Simulation summary

At the r²SCAN level, AgAlS2 in R-3m (+2% biaxial strain in the (0001) plane) shows a lattice constant a of 3.596 Å, a lattice constant c of 21.71 Å, a density of 4.077 g/cm³, a mean distance to the nearest neighbour of 2.374 Å, a shortest distance from Al to its first shell of neighbours of 2.430 Å and a longest distance from Al to its first shell of neighbours of 2.430 Å. Experiment gives unstrained AgAlS2 (chalcopyrite, I-42d) a density of 3.94 g/cm³. At the r²SCAN level, HfZr2NbN4 in Pmmm shows a density of states within about 0.2 eV of the Fermi level of 0.315 states/eV per atom. At the AM05 level, SnTe2 in P-3m1 shows a density of states within about 0.2 eV of the Fermi level of 0.575 states/eV per atom. According to LDA, magnesium metasilicate in P21/m has a bulk modulus of 71 GPa. Experimentally, MgSiO3 (GdFeO3-type perovskite, Pnma) has a bulk modulus of 254 GPa (isothermal, from high-pressure compression). At the PBEsol+D4 level, AuIn3As2Te2 in P-4m2 (at a pressure of 8 GPa) shows a lowest optical phonon at the zone centre (negative if imaginary) of -29.69 cm⁻¹. At the PBEsol+SOC level, Ti2CuAl3 in R-3m ((11-20) in-plane biaxial strain of +2.25%, no out-of-plane cell relaxation) shows a density of states within about 0.2 eV of the Fermi level of 0.961 states/eV per atom, a largest spin moment on one atom of 0.253 μB and a largest orbital moment on one atom, in size of 0.004 μB. At the PET-OMat-S (machine-learned potential) level, Cr3Si-type Nb3Rh (ε_[110] = +0.5%, uniaxial) shows an energy relative to the unstrained cell of 0.298 meV/atom and a uniaxial stress, positive in tension of 1.090 GPa. At the MACE-MPA-0 (machine-learned potential) level, VAg in Pmma shows a formation energy of 0.41 eV per atom. At the PBEsol level, La2YSn in P4/mmm shows a resistivity times mean free path, ρλ (mean over directions) of 13.71 10⁻¹⁶ Ω m², a resistivity times mean free path, ρλ (in the basal plane) of 13.84 10⁻¹⁶ Ω m², a resistivity times mean free path, ρλ (along c) of 13.47 10⁻¹⁶ Ω m², a Poisson's ratio (Hill average) of 0.245, a longitudinal speed of sound in a polycrystal of 3.610 km/s and a transverse speed of sound in a polycrystal of 2.097 km/s. At the HSE06 level, B3PAsSb in Imm2 (at a pressure of 9 GPa) shows a calculated band gap of 1.14 eV. According to GLLB-SC, RuPSe in P21/c (at a pressure of 3 GPa) has a calculated band gap of 0.40 eV. According to r²SCAN, Sr2MgSe3 in Immm (in the Ca2MgSe3 lattice) has an onset of strong absorption (10 per μm) of 3.449 eV, a reflectance at 589 nm of 18.56 %, a refractive index at 589 nm of 2.514, an extinction coefficient at 589 nm of 0.000, a refractive index at 193 nm of 2.714 and an extinction coefficient at 193 nm of 1.419. At the PBEsol level, FeCo2AlC in P4/mmm ((100) plane strained biaxially by +1%) shows a calculated band gap of 0.00 eV. At the PBEsol level, CuSiPS in R3m shows a shear modulus (Hill average) of 46.93 GPa, a Young's modulus (Hill average) of 121.7 GPa, an elastic constant C11 of 167.2 GPa, an elastic constant C12 of 70.13 GPa, an elastic constant C13 of 59.65 GPa and an elastic constant C33 of 186.7 GPa. At the PBEsol level, rock-salt TaC in Fm-3m (+3% uniaxial strain along [110]) shows a volume of 11.1 Å³ per atom. In the lab, unstrained TaC (Fm-3m) shows a volume of 11.04 Å³/atom (diffraction). At the MACE-MPA-0 (machine-learned potential) level, MgZn5O6 in P-3m1 (+1% axial strain along [0001] at fixed cross-section) shows an energy relative to the unstrained cell of 0.930 meV/atom and a uniaxial stress, positive in tension of 2.929 GPa. According to r²SCAN, Na2ZnSiSe2S2 in C2 has a transverse speed of sound in a polycrystal of 2.044 km/s and an elastic Debye temperature of 238.0 K. At the rVV10 level, 1T-TiSe2 in P-3m1 (+2.4% uniaxial strain along [11-20]) shows a volume of 22.7 Å³ per atom. Experiment gives unstrained TiSe2 (P-3m1) a volume of 21.60 Å³/atom (diffraction). At the LDA level, LaCeNi2O6 in R32 (remark: doubtful: the average over energy may be far from the value at the Fermi level itself, and can even change the other way) shows a density of states within about 0.4 eV of the Fermi level of 1.189 states/eV per atom. According to PBEsol, RbK2TlBr4 in P2/m has a volume of 36.3 Å³ per atom. According to N12, PdCuIn4 in P4/mmm has a volume of 21.2 Å³ per atom. According to PBEsol, Al5PAs3Sb in R3m has a lowest optical phonon at the zone centre (negative if imaginary) of 43.07 cm⁻¹. According to HSE06, CsRbLiInH6 in P3m1 ((0001) plane strained biaxially by +0.8%) has a calculated band gap of 2.57 eV. According to PBEsol, V6IrAl in Pm-3 has a bulk modulus of 216 GPa. According to HSE06, PZT 50/50 in Cm ((010) plane strained biaxially by -4.5%) has a volume of 13.0 Å³ per atom. According to PET-OMat-S (machine-learned potential), In3Ga5P8 in P3m1 has a bulk modulus of 67 GPa. At the LDA level, La2Fe2AlSiC in Cm (remark: doubtful: it includes the strain energy of another functional's geometry) shows a formation energy of -0.50 eV per atom. At the LDA level, Y2TeS in R3m (remark: doubtful: the average over energy may be far from the value at the Fermi level itself, and can even change the other way) shows a density of states within about 0.2 eV of the Fermi level of 0.191 states/eV per atom. According to MS2, Sc2HfAlN in P4/mmm (in the Sc2TiAlN lattice) has a density of states within about 0.2 eV of the Fermi level of 0.519 states/eV per atom. According to PET-OMAD-S (machine-learned potential), GeSi4 in I-4m2 has a volume of 20.5 Å³ per atom. At the r²SCAN level, RbZnInBr6 in P312 shows a static dielectric constant of 7.7. At the r²SCAN+SOC level, La2NiZnC in P4/mmm shows a density of states within about 0.4 eV of the Fermi level of 0.773 states/eV per atom.